Compound & Space group & Case & lab value & Theory & Remark & Result \\
\hline
PdNiSb(110) surface & F$\bar{4}$3m & 10.4 Å thick film & - & LDA & doubtful: it includes the strain energy of another functional's geometry & surface energy 1.39 J/m2 \\
BiRhO3 & Pnma & (001) surface, 8.0 Å film & bulk BiRhO3 (Pnma): band gap = 1.3 eV (powder, diffuse reflectance) & HSE06 & - & calculated band gap 1.39 eV \\
ordered K$_{2.5}$Li$_{0.5}$Sb(10$\bar{1}$0) surface & R$\bar{3}$m & 8.6 Å thick film & - & r²SCAN & - & mean distance to the nearest neighbour 3.159 Å; distance between the film's outermost nuclei 11.52 Å; shortest distance between two atoms 2.628 Å \\
Mg$_2$Sc$_2$Zr(001) surface & I4/mmm & 11.0 Å thick film & - & v2-sregTM & - & work function 3.14 eV \\
RhPdAs & - & slab cut parallel to the (10$\bar{1}$0) plane, thickness ≈ 11 Å, indices referred to the ordered cell, Cu substituted for the outermost Pd & - & SOGGA & - & work function 4.63 eV \\
PdAuSnSb & - & slab cut parallel to the (11$\bar{2}$0) plane, ≈8 Å thick, Sn → Pb substitution at the outermost Sn sites & - & PBEsol & - & mean distance to the nearest neighbour 2.703 Å; height between the outermost atoms 6.605 Å; distance from a replaced site to the nearest atom of the rest of the film 2.890 Å \\
CaIn$_3$Bi$_2$(001) surface & C2/c & 17.9 Å thick film & - & HSE06 & - & calculated band gap 0.00 eV \\
InAl3P4 & P-4m2 & neutral In-on-Al antisite (site 2 of 4), 32-atom cell, from the pure elements & - & r2SCAN+D3(BJ)-ATM & - & formation energy 0.84 eV \\
RbAg3Se2 & P-3m1 & - & - & AM05 & - & hole mass (harmonic mean over directions) 0.556 m_e \\
TiNiSb(110) surface & F$\bar{4}$3m & 6.2 Å thick film & - & r²SCAN & - & density of states within about 0.2 eV of the Fermi level 0.679 states/eV per atom \\
L10 VPt(110) surface & - & 5.7 Å thick film & - & BEEF-vdW & - & work function 4.92 eV \\
TaGe2 & P3212 & W substituting for Ta, 1 in 9 & - & LDA & doubtful: it includes the strain energy of another functional's geometry & substitution energy 1.07 eV \\